First-principles data

[r2SCAN] InGeSiP (space group #26): electronic contribution to the dielectric constant = 11.84
[HSE06] TlMg2SbO6 (space group #146): calculated bandgap energy = 2.86 eV
[r2SCAN] Fe7Ga5Al19 intermetallic (space group #146): crystallographic density D_x = 4.82 g/cc, decomposition energy ΔE_d (compound minus competing phases) = 22 meV/atom, E_coh per atom = 3.89 eV atom⁻¹
[r2SCAN] Cs2AuPO4 (space group #12): mean atomic volume = 25.2 Å^3/atom
[Boltzmann equation in PET-MAD, on a structure that the potential relaxed and DFT didn't] TlGe2Te3 (space group #162), temperature: 300: off-diagonal share of the lattice thermal conductivity at 300 K in an MLIP-based BTE calculation = 25.54 %, relative contribution of four-phonon processes to the scattering of heat-carrying modes at 300 K, from the Boltzmann transport equation with a machine-learned potential = 14.2 %, Λ at κ_cum/κ_L = 0.5 (MLP-based phonon BTE, 300 K) = 13.6 nm, phonon thermal conductivity along a at 300 K from the BTE with MLIP force constants = 0.52 W/m-K, lattice thermal conductivity along the b axis at 300 K from the Boltzmann transport equation with a machine-learning potential = 0.52 W/m-K, κ_L along c at 300 K (MLIP-BTE) = 0.32 W/m-K
[r2SCAN] Cs2PbSi (space group I41/a): E_f = -0.28 eV atom⁻¹
[TASK] NaCaMgSbTe (space group #156): calculated bandgap energy = 2.80 eV
[r2SCAN] MgSi8N10 (space group #12): magnetization M = 0.00 μB per atom
[PBEsol] Mn3FeBi4 intermetallic (space group #164): smallest principal value of the phonon-limited resistivity tensor at 300 K = 21.23 uOhm cm, mean spin polarization of the phonon-limited electrical conductivity = 84 %, magnitude of the mean phonon-limited current spin polarization = 84 %, maximum current spin polarization in any direction (electron–phonon scattering only) = 90 %
[r2SCAN] ZrWRe2N6 (space group Amm2), temperature: 300: 4-phonon to total scattering rate ratio for heat-carrying modes (phonon BTE, r2SCAN, 300 K) = 1.6 %, mean free path above which phonons carry half of the heat at 300 K (Boltzmann transport, r²SCAN) = 131.8 nm
[HSE06 with spin-orbit coupling where it matters, averaged at 300 K, over all directions] In4S3 (indium sulfide) (space group #58), carriers: holes: average hole effective mass (HSE06) = 0.38 m₀
[Boltzmann equation in r2SCAN+U] MgNiO2 (magnesium nickel oxide) (space group #123), temperature: 300, grain: 20 (remark: without scattering by spins): average lattice thermal conductivity at 300 K from the Boltzmann transport equation with r2SCAN+U = 45.44 W/m-K, lowest directional κ_L at 300 K (r2SCAN+U, phonon BTE) = 42.73 W/m-K, r2SCAN+U direction-averaged lattice thermal conductivity κ_L for 20 nm grains at 300 K = 11.4 W/m-K
[AMSET without the carriers' screening of phonons (r2SCAN's bands fitted to HSE06's, with spin-orbit coupling)] AcAs (actinium arsenide) (space group #225), temperature: 600, bands: hse06, carriers: electrons, doping: 19: μ_e (AMSET, 600 K) = 83 cm2/V·s, μ_e (AMSET, 600 K, second-best axis) = 83 cm2/V·s, POP share of the total electron scattering rate at 600 K (pure crystal) = 97 %, Fröhlich scattering rate for electrons in the pristine material at 600 K = 106.4 per ps, μ_n from AMSET at 600 K and 10¹⁹ electrons/cm³ = 78 cm2/V·s, n-type electrical conductivity from AMSET at a carrier density of 10¹⁹ cm⁻³ and T = 600 K = 135 S/cm
[r2SCAN+rVV10] In3SnO6 (indium tin oxide) (space group #206): E_f = -1.79 eV atom⁻¹
[r2SCAN+U with independent particles and HSE06's gap, where absorption reaches 1 per μm] YMoO3 (yttrium molybdenum oxide) (space group #62), gap: HSE06, wavelength: 633, thickness: 200 (remark: 0.30 eV above the gap): threshold energy hν for an absorption coefficient of 1 per micron = 3.16 eV
[perturbation theory (r2SCAN)] WRe2Te4 (tungsten rhenium telluride) (space group #2), temperature: 600, bands: hse06, carriers: electrons, doping: 19: ε_∞ used in AMSET = 15.3
[r2SCAN+rVV10] Ca2(O2)Cl2 (space group #164), (0001) slab: valence band maximum below the vacuum level = 8.09 eV
[r2SCAN+rVV10] Li2Ga3AsTe4 (space group Cmc21): mean atomic volume = 27.8 Å^3/atom
[Meep, on r2SCAN with the gap of HSE06] Cd2ZnI6 (cadmium zinc iodide) (space group #14): wire-grid polarizer extinction ratio at 193 nm = 37.2 dB, wire-grid transmittance T at λ = 193 nm = 23 %
[r2SCAN] MgGa2GeSb4 (space group #82), (121) slab: surface energy σ = 0.52 J m-2
[phonons at Γ and the response to a field (r2SCAN)] Ag3Au3Ge4Si6P12 (space group R3m), temperature: 900, bands: hse06, carriers: holes, doping: 19: static dielectric constant ε_s (AMSET input) = 20.8, polar phonon effective energy ħω_eff = 16 meV
[r2SCAN] PaTa2B3O12 (space group #70), (031) slab: surface energy σ = 0.72 J m-2
[G₀W₀@r2SCAN, with spin-orbit coupling where it matters, averaged at 300 K, over all directions] ScSiS3 (space group #162): G₀W₀ mean hole effective mass m_h* = 2.00 m₀
[r2SCAN+rVV10] CsZnBi intermetallic (space group #194): E_f = -0.38 eV atom⁻¹
[r2SCAN+rVV10] SnGe4Se5 (space group #160): crystallographic density D_x = 5.61 g/cc, decomposition energy ΔE_d (compound minus competing phases) = 61 meV/atom, E_coh per atom = 3.55 eV atom⁻¹
[r2SCAN] CdZnAs4 (cadmium zinc arsenide) (space group #14), (100) slab: valence band maximum below the vacuum level = 4.38 eV
[PBEsol] HfNb3C4 (hafnium niobium carbide) (space group #164), (10-12) slab: work function Φ = 4.86 eV
[r2SCAN+U] MnGe(BO3)2 (space group R-3): E_f = -2.35 eV atom⁻¹
[HSE06] Ca2Bi intermetallic (space group #139): calculated bandgap energy = 0.46 eV
[r2SCAN+rVV10] PtGeTe (space group #198): mean atomic volume = 20.6 Å^3/atom
[r2SCAN] TiW3Si8 (titanium tungsten silicide) (space group #123): crystallographic density D_x = 8.44 g/cc, decomposition energy ΔE_d (compound minus competing phases) = 38 meV/atom, E_coh per atom = 5.83 eV atom⁻¹, N(E_F) = 0.22 per eV per atom
[HSE06] WSeS (space group #164): calculated E_g^dir = 1.23 eV [lab value: WSeS (alloy, P63/mmc): optical gap 1.77 eV (1 layer, micro-photoluminescence peak)]